Calculated properties

## NiPt₄Si₅ (P3m1), Pd(Pt) center (site 2 of 4), 1 in 12
PBE results
average DOS within approximately ±0.4 eV of the Fermi level: 0.365 states/eV per atom

## MoSeTe (P6₃mc), 2D slab, 4 layers
PET-OMat-S+D3(BJ) (machine-learned potential) results
cleavage energy: 0.62 J/m2

## GeSb₂Se₄ (R3m), 2D slab, 1 layer
HSE06 results
theoretical bandgap: 0.30 eV

## delta-TiH₂ (Fm-3m)
MACE-MPA-0 (machine-learned potential) results
mean atomic volume: 7.1 Å³ per atom
experiment: volume = 7.25 Å³/atom (diffraction)

## Sn₃ZrSe₈ (P-3m1), I(Se) center (next to 3 Sn), 1 in 24
optB88-vdW results
theoretical highest occupied to lowest unoccupied eigenvalue gap: 0.000 eV

## AlIn₄Sb₅ (Cm), Si(In) center (site 1 of 4), 1 in 12
PBEsol results
remark: doubtful
substitution energy: 0.93 eV

## Fe₂MoB₄ (Immm), (001) face, 6.3 Å film
r²SCAN results
magnetic moment per atom: 0.59 Bohr magnetons per atom

## B2 RuZr
LDA results
average DOS within approximately ±0.2 eV of the Fermi level: 0.315 states/eV per atom
Fermi velocity averaged over the Fermi surface: 6.874 10⁵ m/s

## ZrHfN₂ (P3m1)
PET-OMAD-S (machine-learned potential) results
Hill shear modulus: 145.4 GPa
modulus of elasticity (Hill average): 366.3 GPa
C11: 435.2 GPa
C12: 139.8 GPa
C13: 187.5 GPa
C33: 387.9 GPa

## BiAl₂Ga₂As₃ (Fmm2)
PBEsol results
mean interatomic distance between arsenic and its 4 nearest neighbouring atoms: 2.484 Å

## Sc3C2F (P-3m1), (11-20) surface, 6.6 Å film
HSE06 results
ionization energy: 3.56 eV

## YInN2 (P4/mmm), (110) surface, 4.8 Å film
PBE results
average nearest-neighbor distance: 2.295 Å
slab thickness between the outermost nuclei: 2.452 Å
shortest interatomic distance: 2.285 Å

## Cd2SSe (P4/mmm), (110) surface, 5.5 Å film
r²SCAN results
ionization energy: 5.52 eV

## TiO₂-II (Pbcn), (100) face, 4.5 Å film
PBE0 results
theoretical bandgap: 5.51 eV
experiment: TiO2 (Pbcn): band gap = 3.18 eV (powder, nanostructure, valence-loss EELS and UV-VIS diffuse reflectance)

## Co (Fm-3m), (111) surface, 4.0 Å film
PBEsol results
average nearest-neighbor distance: 2.359 Å
slab thickness between the outermost nuclei: 1.888 Å
shortest interatomic distance: 2.359 Å

## In3Al2As4Sb (Cm), (010) surface, 6.4 Å film
PBEsol results
theoretical minimum vertical band gap: 0.592 eV

## Be2AlNi3 (P-3m1)
SevenNet-0 (machine-learned potential) results
Hill shear modulus: 32.55 GPa
modulus of elasticity (Hill average): 92.28 GPa
largest normal-mode wavenumber at the simulation cell's Brillouin-zone center: 348.3 cm^-1
mixing energy relative to BeNi and AlNi in the Pm-3m structure: 13.52 meV/atom
Voigt-Reuss-Hill Poisson ratio ν_VRH: 0.417
polycrystalline longitudinal elastic wave velocity vl: 6.127 km/s

## InScN₂, (110)-oriented slab, about 9 Å thick ({100} on the underlying cubic axes)
PBE results
EA: 3.64 eV

## Mo₂WNbS₈ (P3m1), V(Mo)⁰ center (site 1 of 2), 36-atom cell
PBE+D3(BJ) results
mean outward NN displacement Δr around the defect: 0.059 Å
maximum host-atom displacement Δr_max: 0.102 Å

## ZrHfS₃Se (P3m1), Oᵢ⁰ center, 24-atom cell, from the pure elements
PBE results
remark: doubtful: it includes the strain energy of another functional's geometry
ΔEf: -1.00 eV

## NaKH₂S₂ (Pm), V(H)⁰ center (site 2 of 2), 36-atom cell
HSE06 results
theoretical largest spacing between adjacent energy levels near the Fermi level: 2.481 eV
theoretical highest occupied to lowest unoccupied eigenvalue gap: 1.510 eV
total magnetic moment per cell: 1 Bohr magnetons
maximum site-projected spin moment: 0.686 Bohr magnetons

## C15b Ni₄MgCa, In(Mg) center, 1 in 4
PBEsol results
average DOS within approximately ±0.4 eV of the Fermi level: 0.890 states/eV per atom

## Si₂CGe (P3m1), (11-20) face, 5.1 Å film
MS2 results
average DOS within approximately ±0.2 eV of the Fermi level: 0.417 states/eV per atom

## Zr₂Hf₄Se₇S₅, 2D slab
r²SCAN results
EA: 5.11 eV